With PBE, we obtain for the PdFe3(010) surface (Cmmm) (4.2 Å slab) a net magnetic moment μ of 2.21 Bohr magnetons per atom.
With PBEsol, we obtain for F at the O position in NiO (R-3m) (1/14 substitution) (remark: doubtful) a net magnetic moment of the simulation cell (spin only) of 0.002 μ_B and a largest atomic spin magnetic moment of 1.259 μ_B.
Calculations on the (110) surface of MnNi2Si (Fm-3m) (4.0 Å film) with PBE yield a mean nearest-neighbour distance of 2.396 Å, a slab thickness between the outermost nuclei of 2.576 Å and a shortest interatomic distance d_min of 2.363 Å.
Calculations on the (10-10) surface of K2GeF6 (P-3m1) (14.6 Å film) with HSE06@PBE yield an ionisation energy of 9.20 eV.
With GFN1-xTB (tight binding), we obtain for GaAlP2 (P-4m2) a Hill shear modulus of 37.47 GPa, an isotropic Young's modulus in the Voigt–Reuss–Hill (VRH) scheme of 95.23 GPa, a single-crystal elastic constant C11 of 126.4 GPa, a single-crystal elastic constant C12 of 30.00 GPa, a single-crystal elastic constant C13 of 51.74 GPa and a single-crystal elastic constant C33 of 103.5 GPa.
With PBE, we obtain for a (110) film of BN (about 9 Å thick, with In for the outermost B) a density of states within about 0.2 eV of the Fermi energy of 0.232 states/eV per atom.
With PBEsol, we obtain for a neutral C-site vacancy in InC (Fm-3m) (32-atom host supercell, In-rich regime) a defect formation energy of -0.58 eV.
With PBE+D3(BJ), we obtain for ordered GaTe0.5Se0.5 (P6_3mc) a hole conductivity effective mass (directional harmonic mean) of 0.149 m_0, a Hill shear modulus of 17.58 GPa, an isotropic Young's modulus in the Voigt–Reuss–Hill (VRH) scheme of 43.88 GPa, a single-crystal elastic constant C11 of 79.10 GPa and a single-crystal elastic constant C12 of 20.13 GPa.
Calculations on Ga2In2SSe3 (Cm) with PBE+D3 yield an atomic volume of 27.3 Å³/atom.
Calculations on the Zr4CP4(100) surface (I4/mmm) (9.2 Å slab) with HSE06+D3(BJ) yield an ionisation energy of 4.54 eV.
With SevenNet-0 (machine-learned potential), we obtain for the monoclinic HfO2(010) surface (5.2 Å slab) a surface formation energy of 2.29 J/m².
With r²SCAN, we obtain for SbTe2I (Pmma) a lattice parameter a of 11.75 Å, a unit-cell parameter b of 4.348 Å and a lattice constant c of 5.827 Å.
With PBE, we obtain for a neutral K vacancy in KTaO3 (Pm-3m) (40-atom cell) a mean radial shift ⟨Δr⟩ of the defect's first neighbours (negative if inward) of 0.024 Å and a largest atomic shift in the host crystal of 0.026 Å.
Calculations on As substituting for Si (site 1 of 2) in PtPdSi2 (P21/m) (under -3% of biaxial strain in the (010) plane (on the ordered crystal's own axes), 1 in 16) with PBE yield a density of states within about 0.4 eV of the Fermi energy of 0.250 states/eV per atom.
Calculations on Co at the Cr position in Cr2FeS4 (I4_1/amd) (1/8 substitution) with LDA yield a density of states within about 0.4 eV of the Fermi energy of 0.633 states/eV per atom, a spin polarization near the Fermi level of 61.49 %, a net magnetic moment of the simulation cell (spin only) of 5.495 μ_B and a largest atomic spin magnetic moment of 2.789 μ_B.
With SevenNet-l3i5+D3(BJ) (machine-learned potential), we obtain for beta-MgCl2 an atomic volume of 21.6 Å³/atom. In the lab, it shows a volume of 22.68 Å³/atom (diffraction).